Sr3Ba3Rb2 in R3m; SevenNet-0 (machine-learned potential); energy of formation: 0.11 eV/atom
SnPb3O4 in Imma; LDA (remark: doubtful: it includes the strain energy of another functional's geometry); energy of formation: -1.36 eV/atom
HgMg2O3 in P-3m1; MACE-MPA-0 (machine-learned potential); elastic constant C11: 215.4 GPa; elastic constant C12: 83.94 GPa; elastic constant C13: 80.09 GPa; elastic constant C33: 246.2 GPa; elastic constant C44: -73.41 GPa
Pt2EuKAs2 in P-3m1; PBE (remark: doubtful); density of states within about 0.2 eV of the Fermi level: 0.904 states/eV per atom; spin polarisation near the Fermi level: 3.41 %
Ga4N2PAs in P3m1; MACE-MPA-0 (machine-learned potential); volume: 16.7 Å³/atom
Al3MnN in P4/mmm; LDA; net moment: 0.58 μB/atom
zirconium orthosilicate (ZrSiO4) in F-43m; PBE; theoretical band gap: 4.92 eV; vs experimental value: ZrSiO4 (phase not stated): band gap = 6.5 eV
Ag2Nb4O11 in C2/m; r²SCAN+rVV10; energy of formation: -2.41 eV/atom
Ca6GaN5 in P63/mcm, on the lattice of Sr6GaN5; PBE; mean electron mass: 0.30 m_e
A-type yttria, under biaxial strain of +2% in the (10-10) plane; LDA; theoretical band gap: 4.12 eV; vs experimental value: unstrained Y2O3 (cubic, Ia-3): band gap = 5.6 eV
NbHf2VC4 in Pmmm; PBEsol; volume: 11.1 Å³/atom
SnSi4C5 in R3m, under 9 GPa; GFN1-xTB (tight binding); volume: 11.2 Å³/atom
Si3Ge5 in Pmm2; GFN1-xTB (tight binding); volume: 23.4 Å³/atom
Mo3N2 in R3m; PBE; density of states within about 0.2 eV of the Fermi level: 0.551 states/eV per atom
germanium (Ge) in Ia-3, under biaxial strain of -1% in the (111) plane; Tersoff (force field); volume: 20.7 Å³/atom; vs experimental value: unstrained Ge (Fd-3m): volume = 22.64 Å³/atom (298 K, diffraction)
TaP2VO10 in Amm2; PBE (remark: doubtful: it includes the strain energy of another functional's geometry); energy of formation: -2.04 eV/atom